{"compound": "rhombohedral PtZr3S6Se2", "space_group": "R-3m", "method": "LAK", "electron effective mass [m₀]": 0.47}
{"compound": "orthorhombic CaCuO2", "space_group": "Cmmm", "system": "16 GPa", "method": "r2SCAN", "density of electronic states g(E) within roughly 0.2 eV on either side of the Fermi level [states/eV per atom]": 0.258}
{"compound": "tetragonal CoCu2Al3", "space_group": "P4/mmm", "method": "SevenNet-0 (machine-learned potential)", "remark": "doubtful: it relaxed to a cell whose proportions differ from the given one's by over 8%", "lowest zone-center optical phonon frequency (negative if imaginary) [cm^-1]": 74.20}
{"compound": "rhombohedral La2Co2Ga", "space_group": "R-3m", "system": "constrained to the La2Co2Si lattice", "method": "HSE06", "calculated bandgap [eV]": 0.00}
{"compound": "monoclinic C4H4N8", "space_group": "P21/c", "system": "0.5 GPa", "method": "rVV10", "volume per atom [Å^3/atom]": 9.8, "lab value": "C4H4N8 (P21/c) at ambient pressure: volume = 10.39 Å³/atom (93 K, diffraction)"}
{"compound": "KMnVF6", "space_group": "P312", "system": "-2% biaxial strain in the (0001) plane", "method": "HLE16", "magnetic moment per atom [μB/atom]": 0.78}
{"compound": "tetragonal K3Rb2AuO2Te", "space_group": "P-4m2", "method": "HSE06", "formation enthalpy [eV per atom]": -1.05}
{"compound": "C12H10Cl2HgN2O4", "space_group": "P-1", "method": "rVV10", "volume per atom [Å^3/atom]": 11.1, "lab value": "volume = 11.63 Å³/atom (298 K, diffraction)"}
{"compound": "trigonal YLuLa2O6", "space_group": "P-3m1", "method": "PBEsol", "remark": "doubtful", "reciprocal of the direction-averaged inverse hole effective mass [m₀]": 4.324}
{"compound": "orthorhombic MgRh4Al3", "space_group": "Cmmm", "system": "under biaxial strain of +1% in the (001) plane", "method": "r2SCAN", "volume per atom [Å^3/atom]": 13.7}
{"compound": "rhombohedral Mg4Zn3O7", "space_group": "R-3m", "system": "2 GPa", "method": "LAK", "reciprocal of the direction-averaged inverse hole effective mass [m₀]": 1.288}
{"compound": "rhombohedral cobalt monoaluminide", "space_group": "R-3m", "method": "PBEsol", "density of electronic states g(E) within roughly 0.2 eV on either side of the Fermi level [states/eV per atom]": 0.933, "average band velocity magnitude at EF [10⁵ m/s]": 3.366, "electron spin polarization in an energy window around EF [%]": -24.02, "highest spin magnetic moment among all atomic sites [Bohr magnetons]": 0.619, "E − E(P213) [meV/atom]": 199.0}